Simulation summary

TaMoFe4 (P-3m1) (+2.4% biaxial strain in the (0001) plane) was studied in GGA-PBEsol (remark: doubtful), where its net moment equals 0.51 μB per atom. CrNi6Si (No. 123) was studied in GGA-PBEsol, where its net moment equals 0.24 μB per atom. Y3MoS6 (No. 148) was studied in GGA-PBEsol (remark: not the ground state), where its net moment equals 0.20 μB per atom. Within GGA-PBEsol, MgRhF6 (R-3) is found to have a net moment of 0.12 μB per atom. Within HSE, Fe3CoNi8 (No. 65) (+1% biaxial strain parallel to (001)) is found to have a net moment of 1.49 μB per atom. Within GGA-PBEsol, FePt3Pd8 (No. 10) is found to have a net moment of 0.47 μB per atom. SrCu2NiF8 (No. 10) was studied in HSE (remark: not the ground state), where its net moment equals 0.33 μB per atom. Within PBEsol+SOC, PuZn2 (Fd-3m) is found to have a net moment of 1.64 μB per atom. Fe5Sn2Si (No. 65) (-1.5% uniaxial deformation along [010]) was studied in r²SCAN (remark: not the ground state; doubtful: it relaxed to a cell whose proportions differ from the given one's by over 8%), where its net moment equals 1.21 μB per atom. U4ReOsAl6 (No. 164) was studied in GGA-PBEsol, where its net moment equals 0.68 μB per atom. cubic perovskite AgNiF3 (Pm-3m) was studied in v2-sregTM, where its net moment equals 0.00 μB per atom. Within SCAN, FePdF6 (No. 148) is found to have a net moment of 0.75 μB per atom. Within WC, CaFe2O4-type NaTi2O4 is found to have a net moment of 0.12 μB per atom. Within WC, FeNi4Zn3 (No. 123) (+2% biaxial strain parallel to (001)) is found to have a net moment of 0.44 μB per atom. L12 FePt3 (Pm-3m) (-1.6% biaxial strain in the (001) plane) was studied in SCAN+rVV10 (remark: not the ground state), where its net moment equals 1.12 μB per atom. Experiment gives unstrained Fe0.25Pt0.75 (alloy, Fm-3m) a saturation moment per atom of 0.94 μB (4.2 K, magnetization). Within MVS, Mn2Pt5Co (P3m1) is found to have a net moment of 1.48 μB per atom. Mn3CoFe6Ni6 (No. 107) (+3% uniaxial deformation along [001]) was studied in GGA-PBEsol, where its net moment equals 1.69 μB per atom. Within GGA-PBEsol, Cs2FeSe2 (Ibam) is found to have a net moment of 0.80 μB per atom. cesium hexafluororhenate(IV) (No. 164) was studied in OFR2, where its net moment equals 0.33 μB per atom. Fe7Sn (No. 139) was studied in r²SCAN, where its net moment equals 2.29 μB per atom. Within HSEsol, IrNi5 (No. 189) (at 16 GPa) (remark: doubtful: the cell isn't fully relaxed) is found to have a net moment of 0.76 μB per atom. PtV2Ge4 (No. 166) was studied in DFT-LDA, where its net moment equals 0.00 μB per atom. NaBaVF6 (No. 149) (+1% (0001) biaxial strain, out-of-plane dimension fixed) was studied in TASK, where its net moment equals 0.22 μB per atom. Within DFT-LDA, CrAg5 (No. 65) (ferromagnetic alignment) is found to have a net moment of 0.68 μB per atom.